DFT results

Calculations on Mn2Co21B6 (space group Fm-3m) (biaxial ε∥ = -1.5%, (001) plane) with PBEsol yield a N(E) within ~0.4 eV of EF of 1.210 states/eV per atom, a spin polarization near the Fermi level of -16.59 %, a maximum site-projected spin moment of 2.212 Bohr magnetons, a strain energy Es of 5.571 meV atom⁻¹ and a ⟨σ∥⟩ (tension positive) of -6.674 GPa.

With v2-sregTM, we obtain for FeRu4CoAl6 (space group Amm2) (remark: not the ground state) a calculated band gap of 0.0 eV.

Calculations on D023 MnPd3 (space group I4/mmm) with r2SCAN yield an average volume per atom of 15 A^3/atom. Experiment gives it a volume of 14.83 Å³/atom (diffraction).

With PBEsol, we obtain for H3GaNF3 (space group Aem2) a calculated band gap of 5.4 eV.

Calculations on FeCoMn (space group Pnma) with r2SCAN yield an average volume per atom of 10 A^3/atom.

Calculations on Ba3Sc2Cr2As2O5 (space group I4/mmm) (-1% biaxial strain in the (100) plane) with PBEsol yield a net magnetization of 0.0 μ_B/atom.

Calculations on Ti2NbTe4 (space group C2/m) (biaxial ε∥ = +1.5%, (001) plane) with PBEsol yield a N(E) within ~0.2 eV of EF of 0.840 states/eV per atom, a spin polarization near the Fermi level of 4.32 %, a maximum site-projected spin moment of 0.341 Bohr magnetons, a strain energy Es of 3.719 meV atom⁻¹ and a ⟨σ∥⟩ (tension positive) of 2.013 GPa.

With HSE06, we obtain for MgSc5Cu3Ni3 (space group Imm2) a calculated band gap of 0.0 eV.